DFT results

| Compound | Space group | Case | Functional | Calculated band gap E$_g$ [eV] | lab value |
|---|---|---|---|---|---|
| GaInBr$_6$ | C2 | - | HSE06+D3(BJ) | 3.6 | - |
| FeB-type titanium monosilicide | Pnma | (100) biaxial strain, ε = +0.8% | HSE06 hybrid DFT | 0.0 | unstrained TiSi (Pnma): band gap = 0 eV (metallic, no gap) |
| Li$_2$KSb | Pmmn | - | HSE06 hybrid DFT | 1.5 | - |
| ScLuTe$_2$BrCl | Pmm2 | - | r²SCAN+D3(BJ) | 0.8 | - |
| HgPbNa$_2$Cl$_6$ | R3 | +0.75% [1$\bar{1}$00] uniaxial strain | HSE06 hybrid DFT | 3.4 | - |
| PbSn$_3$Ba$_2$O$_6$ | P1 | - | HSE06 hybrid DFT | 1.8 | - |
| rutile germanium(IV) oxide | - | (110) biaxial strain, ε = -0.75% | TPSSh | 3.2 | unstrained GeO2 (rutile, P42/mnm): band gap = 4.68 eV (10 K, optical absorption) |
| CsLiPdF6 | P312 | - | PBEsol+U | 2.2 | - |
| ScTlF$_6$ | R$\bar{3}$ | - | M06-SX | 6.8 | - |
| TiZrTa$_2$N$_4$ | P3m1 | - | HSEsol | 0.0 | - |
| thorium oxide difluoride (ThOF$_2$) | Pmmn | - | MS0 | 5.0 | - |
| Si$_2$CGe | P3m1 | (0001) biaxial strain, ε = +2.4% | GFN1-xTB (tight binding) | 0.0 | - |
| β-trisilicon tetranitride | - | sheared by +3.38% between the [0001] and [1$\bar{1}$00] axes | r²SCAN+D3(BJ) | 5.0 | unstrained Si3N4 (amorphous): band gap = 5.0 eV (stoichiometric) |
| tribarium tungstate (Ba$_3$WO$_6$) | R$\bar{3}$ | - | evGW0@r²SCAN | 4.8 | - |
| Hg$_2$CdSSe$_2$ | Cmc2$_1$ | - | r²SCANh | 0.6 | - |
| MgHfPtZn | F-43m | -1.5% biaxial strain in the (001) plane | HSE12s | 0.0 | - |
| YLa$_2$Ag | P4mm | - | HSE06 hybrid DFT | 0.0 | - |
| AlBN$_2$ | P$\bar{4}$m2 | at 7.5 GPa | DFT-LDA | 3.0 | - |
| TaSiP2 | Amm2 | - | DFT (PBEsol) | 0.0 | - |
| Cd$_2$Hg$_2$Se$_3$Te | Pm | (100) biaxial strain, ε = -1.5% | HSE06 hybrid DFT | 0.3 | - |
| anti-K2NiF4-type Sr$_4$Sb$_2$O | - | - | HSE06 hybrid DFT | 1.6 | - |
| CsClF$_6$ | R$\bar{3}$m | - | DFT-LDA | 3.2 | - |
| BaFeO3 | Pm-3m | -1.5% biaxial strain in the (001) plane | BEEF-vdW | 0.0 | - |
| AlGa$_2$N$_2$P | Cm | - | HSE06 hybrid DFT | 1.0 | - |
| Al$_2$CaTe$_4$ | I422 | - | DFT (PBEsol) | 1.2 | - |
| PtIr$_3$Mo$_4$ | Fmm2 | - | rev-vdW-DF2 | 0.0 | - |
| Sn$_3$TiSe$_8$ | P2/m | +3.6% [100] uniaxial strain | r2SCAN meta-GGA | 0.0 | - |
| CdBaSe2O6 | R-3, #148 | on the lattice of BaSrSe2O6 | HSE06 hybrid DFT | 4.7 | - |
| scandium orthoniobate (ScNbO$_4$) | C2/m | - | HSE06 hybrid DFT | 4.8 | ScNbO4 (P2/c): optical gap = 4.8 eV (from a fit with excitons, not a Tauc plot, at room temperature, by diffuse reflectance, on a powder) |
| SnHgLi$_2$TeSe$_3$ | Cm | - | HSE06 hybrid DFT | 1.5 | - |
| CsGeSbBr$_6$ | P312 | - | r2SCAN meta-GGA | 3.0 | - |
| GaHg$_2$CuSe$_4$ | I$\bar{4}$ | - | HSE06 hybrid DFT | 0.5 | - |